Simulation summary

At the r²SCAN+rVV10 level, TlAlAs2O6 (P312) shows an E_f of -1.8 eV per atom. At the r²SCAN+rVV10 level, monoclinic CdPoO₃ (Cc) shows a bulk modulus K of 69 GPa. According to r²SCAN+U, rhombohedral Ba₃Fe₄CrO₁₂ (R3) has an E_f of -2.2 eV per atom. According to r²SCAN, rhombohedral LuYO₂I₂ (R3m) has an ε_elec from r2SCAN of 4.47. Experiment gives BaZrO3 (cubic perovskite, Pm-3m) a smallest direct gap of 4.89 eV (UV-visible transmittance). According to r²SCAN, orthorhombic BaZrO₃ (Pnma) has a theoretical smallest direct gap of 3.65 eV. At the LDA against the same mixture level, monoclinic ordered CuTe₀.₅S₁.₅ (Cm) (compare: mixture) shows a formation energy with respect to competing phases (LDA) of 63 meV per atom. According to GGA-PBE, tetragonal EuBi₂O₄I (P4/mmm) has a ρ of 8.14 g/cm^3, a signed distance to the hull of all other phases (positive above) of -45 meV per atom and an E_coh of 4.30 eV per atom. As measured, V2O3H(OH)2 (C2/m) has a density of 3.53 g/cm³ (häggite, from X-ray cell). According to r²SCAN+rVV10, monoclinic V₂O₃H(OH)₂ (C2/m) has a ρ of 3.70 g/cm^3, a signed distance to the hull of all other phases (positive above) of 27 meV per atom, an E_coh of 5.07 eV per atom and a DOS at EF of 0.31 per eV per atom. At the r²SCAN level, orthorhombic Hf₅Sn₂Sb₂ (Cmcm) shows a volume per atom of 22 Å^3/atom. At the r²SCAN+rVV10 level, monoclinic ClO₂F (P2₁/c) shows a ρ of 2.38 g/cm^3 and an E_coh of 2.29 eV per atom. According to LDA, cubic MgZrNi₄ (F4̄3m) has a repulsive spin-fluctuation interaction strength μs of 0.10. At the r²SCAN level, tetragonal ThAgGeSb (P4/nmm) shows a volume per atom of 24 Å^3/atom. At the r²SCAN+rVV10 level, hexagonal K₃Th₂Cl₉ (P6₃/mmc) shows a magnetic moment per atom of 0.0 μB/atom. According to r²SCAN, orthorhombic Gd₂Rh₃Si₅ (Ibam) has a largest atomic magnetic moment of 7.06 Bohr magnetons, a saturation magnetisation μ_0M_s of 0.00 T, a magnitude of the spin polarization at the Fermi level of 0.0 % and a lowest energy among non-FM spin configurations, referenced to FM of -6 meV per magnetic atom. According to r²SCAN, monoclinic KBa₂IO₆ (P2₁/c) has an E_f of -1.9 eV per atom. At the r²SCAN+rVV10 level, orthorhombic CsPd₂P₂ (Cmcm) (NM calculation) shows a ρ of 5.57 g/cm^3, an E_coh of 3.95 eV per atom and a DOS at EF of 0.279 per eV per atom. At the GGA-PBE level, tetragonal Cs₂HgTe₂ (I4/mmm) (NM calculation) shows an E_f of -0.8 eV per atom. At the r²SCAN+U level, K2Mn3F12 (C2/m) (remark: the magnetic order is undecided) shows a largest atomic magnetic moment of 3.22 Bohr magnetons, a saturation magnetisation μ_0M_s of 0.45 T and a lowest energy among non-FM spin configurations, referenced to FM of 0.0 meV per magnetic atom. According to r²SCAN+U, monoclinic KCrF₃ has a ρ of 3.38 g/cm^3 and a signed distance to the hull of all other phases (positive above) of 43 meV per atom. According to r²SCAN, cubic KRuWO₆ (F4̄3m) has an E_f of -1.8 eV per atom. According to r²SCAN, tetragonal Ti₄TcSi₃ (I4/mcm) has a volume per atom of 15 Å^3/atom. According to r²SCAN, trigonal NiMn₃S₆ (P3̄1c) has a largest atomic magnetic moment of 3.70 Bohr magnetons, a saturation magnetisation μ_0M_s of 0.61 T, a magnitude of the spin polarization at the Fermi level of 100 % and a lowest energy among non-FM spin configurations, referenced to FM of 56 meV per magnetic atom. At the GGA-PBE level, rhombohedral Th₂AsI₂ (R3̄m) shows a ρ of 7.08 g/cm^3, a signed distance to the hull of all other phases (positive above) of -48 meV per atom, an E_coh of 4.89 eV per atom and a DOS at EF of 0.62 per eV per atom. As measured, K2HgO2 (I4/mmm) has a volume of 21.42 Å³/atom (diffraction). At the r²SCAN level, tetragonal K₂HgO₂ (I4/mmm) shows a volume per atom of 21 Å^3/atom. According to GGA-PBEsol, cubic Li₂AuBi (F4̄3m) has an E_f of -0.5 eV per atom. According to PBEsol+DMFT at 600 K with J = 1 eV and a fixed double counting, TaMn (Pm-3m) (j: 1.0, double counting: fixed, kelvin: 600) has a relative DMFT spectral weight of the magnetic ions at the poorer gap edge (taken as 0 for no gap or a gap set by a wide band) of 0.0 %. At the r²SCAN+rVV10 level, CsMnHfAsS2 (Cmcm) shows a largest atomic magnetic moment of 3.68 Bohr magnetons, a saturation magnetisation μ_0M_s of 0.00 T and a lowest energy among non-FM spin configurations, referenced to FM of -184 meV per magnetic atom. At the r²SCAN level, hexagonal TiFeGe (P6̄2m) shows a ρ of 6.93 g/cm^3, an E_coh of 4.91 eV per atom and a DOS at EF of 0.51 per eV per atom. According to HSEsol, trigonal CaCu₂S₂ (P3̄m1) has a theoretical Eg of 2.4 eV. In experiments on Ti3Cu4 (I4/mmm), the formation enthalpy is -68 kJ/mol (calorimetry). At the r²SCAN level, tetragonal Ti₃Cu₄ (I4/mmm) shows an E_f of -0.1 eV per atom. At the r²SCAN level, orthorhombic AuTiF₆ (Cmmm) shows a magnetic moment per atom of 0.0 μB/atom. In experiments on SiO2 (P42/mnm), the optical gap is 8.75 eV (single crystal, 290 K, optical absorption threshold). At the GGA-PBE level, silica sodalite (SiO₂) (Im3̄m) shows a theoretical smallest direct gap of 5.41 eV.